Heusler ScNi2Sn (Fm-3m): theory against experiment

### Volume
| source | value | notes |
|---|---|---|
| optB86b-vdW | 15.04 Å³/atom | calculated |
| LAK | 15.69 Å³/atom | calculated |
| PET-OMAD-S (machine-learned potential) | 14.7 Å³/atom | calculated |
| r²SCAN | 14.97 Å³/atom | calculated |
| r²SCAN+rVV10 | 14.81 Å³/atom | calculated |
| PBE | 15.39 Å³/atom | calculated |
| SCAN | 14.78 Å³/atom | calculated |
| LDA | 14.18 Å³/atom | calculated |
| PBEsol | 14.73 Å³/atom | calculated |
| BEEF-vdW | 15.56 Å³/atom | calculated |
| PET-OMat-S (machine-learned potential) | 15.29 Å³/atom | calculated |
| MACE-MPA-0 (machine-learned potential) | 15.32 Å³/atom | calculated |
| MS2 | 14.78 Å³/atom | calculated |
| experiment | 15.10 Å³/atom | diffraction |

### Lattice constant a
| source | value | notes |
|---|---|---|
| r²SCAN | 6.21 Å | calculated |
| PBEsol | 6.177 Å | calculated |
| experiment | 6.228 Å | diffraction |